Computed values

Ag1 Al3 Co2 [P4/mmm] by DFT (r2SCAN) -> V/N 13 Å³ per atom
As4 Hf3 Rh4 Ti1 [P$\bar{4}$3m] by SOGGA11 -> V/N 18 Å³ per atom
Ca1 Mn2 P2 [P$\bar{3}$m1], [0001] axis strained uniaxially by +1.5% by HISS (remark: doubtful) -> V/N 21 Å³ per atom
Cu1 Ge1 P2 [I$\bar{4}$2d], biaxial ε$_∥$ = +1%, (001) plane by DFT-PBEsol -> V/N 18 Å³ per atom
Be3N2 [P63/mmc] by r2SCAN+D4 -> V/N 7 Å³ per atom; vs experiment: Be3N2 (Ia-3): volume 6.75 Å³/atom (diffraction)
V2SbS [R3m] by optB86b-vdW -> V/N 16 Å³ per atom
Ga3NAs2 [P3m1] by DFT (r2SCAN) -> V/N 19 Å³ per atom
Al2 Ga1 In1 N4 [C2/m], under 8 GPa by hybrid DFT (HSE06) -> V/N 9 Å³ per atom
In1 Sb1 [P4$_2$/mnm] by DFT-PBEsol -> V/N 37 Å³ per atom; vs experiment: In1 Sb1 (F-43m): volume 33.85 Å³/atom (diffraction)
As1 Ba1 H1 Mg1 [P4/nmm] by PET-MAD-S 1.6 (machine-learned potential) -> V/N 23 Å³ per atom
In2Sn [C2/m] by hybrid DFT (HSE06) (remark: doubtful: it relaxed to a cell whose proportions differ from the given one's by over 8%) -> V/N 27 Å³ per atom
As2 Ga5 N3 [R3m], under 7.5 GPa by HISS -> V/N 14 Å³ per atom
hexagonal Li$_3$Sb [P6$_3$/mmc] by GAM -> V/N 21 Å³ per atom; vs experiment: volume 19.88 Å³/atom (diffraction)
Ca2 Cd3 O6 Sr1 [C2/m] by hybrid DFT (HSE06) -> V/N 14 Å³ per atom
Nb [Im$\bar{3}$m], biaxial ε$_∥$ = -2%, (001) plane by DFT-PBEsol -> V/N 17 Å³ per atom; vs experiment: unstrained Nb (Im-3m): volume 17.98 Å³/atom (diffraction)
Ca4 Cl1 I1 N2 [R$\bar{3}$m] by DFT (LDA) -> V/N 19 Å³ per atom
PdSe2Br2Cl4 [P-1], at 2 GPa by rVV10 -> V/N 25 Å³ per atom
D019 WCo3 [P63/mmc], +3% biaxial strain in the (10-10) plane by BEEF-vdW -> V/N 12 Å³ per atom; vs experiment: unstrained WCo3 (P63/mmc): volume 11.69 Å³/atom (diffraction)
Ga1 Mg1 Pt2 [I4/mmm] by WC -> V/N 15 Å³ per atom
Br3 H3 Hf3 S2 Te1 [Cm] by r2SCAN+rVV10 -> V/N 19 Å³ per atom
I3 In1 Sn1 [C2/m] by PET-MAD-S 1.6 (machine-learned potential) -> V/N 42 Å³ per atom
As1 Ba1 Cu1 [P6$_3$/mmc] by DFT-PBEsol -> V/N 24 Å³ per atom
Cd1 Hg3 Se6 Zn2 [P1] by MACE-MPA-0 (machine-learned potential) -> V/N 28 Å³ per atom
WMoAl2 [Pmmm] by DFT-PBEsol -> V/N 15 Å³ per atom